At the CHGNet 0.3.0 (machine-learned potential) level, cubic perovskite SrVO₃ (+1.5% [110] uniaxial strain) shows a volume of 12.0 Å^3/atom. When unstrained SrVO3 (Pm-3m) is measured, the volume is 11.32 Å³/atom (diffraction).

According to HSE06, hexagonal TiCr₂TaC₂ [P6₃/mmc, hexagonal] (remark: doubtful: the cells may be in different spin or electronic states, so their differences needn't come from the stated change) has a volume of 11.1 Å^3/atom.

At the revTPSS level, hexagonal Mn₂N [P6₃/mmc, hexagonal] shows a volume of 8.6 Å^3/atom.

At the PET-MAD-S 1.6 (machine-learned potential) level, tetragonal Ta₆VRu [I4/mmm, tetragonal] shows a volume of 16.9 Å^3/atom.

At the r2SCAN level, tetragonal MoCu₂Al [P4/mmm, tetragonal] shows a volume of 13.1 Å^3/atom.

According to LDA, tetragonal Ta₂MoSi₂ [P4/mbm, tetragonal] has a volume of 14.7 Å^3/atom.

According to PBEsol, tetragonal ZrTa₂Fe₃ [P4/mmm, tetragonal] (spin polarization neglected) has a volume of 14.3 Å^3/atom.

At the EAM (force field) level, face-centered cubic V shows a volume of 15.4 Å^3/atom. In experiments on V (Im-3m), the volume is 13.86 Å³/atom (diffraction).

At the MACE-MPA-0+D3(BJ) (machine-learned potential) level, rhombohedral In₆AlP₅Sb₂ [R3m, rhombohedral] (+1.2% (0001) biaxial strain) shows a volume of 27.6 Å^3/atom.

According to r2SCAN, orthorhombic Rh₂Sn₃Pb [Fmm2, orthorhombic] has a volume of 20.3 Å^3/atom.

At the r2SCAN level, ScAgGe2 [P4/nmm] shows a volume of 18.1 Å^3/atom.

According to r2SCAN, hexagonal MnNiSn [P6₃/mmc, hexagonal] has a volume of 15.3 Å^3/atom.

According to LDA, Mg3PtAu2 [P4/mmm] has a volume of 16.2 Å^3/atom.

At the r2SCAN level, monoclinic Sn₂P₃O₁₀ [Cm, monoclinic] shows a volume of 13.0 Å^3/atom.

According to r2SCAN, triclinic ordered Hf₀.₅Ti₀.₅MoO₅ [P-1, triclinic] (+1.6% [001] uniaxial strain) has a volume of 15.4 Å^3/atom.

According to PET-OMat-S (machine-learned potential), orthorhombic MoPtGa [Cmmm, orthorhombic] (-1% [100] uniaxial strain) has a volume of 15.5 Å^3/atom.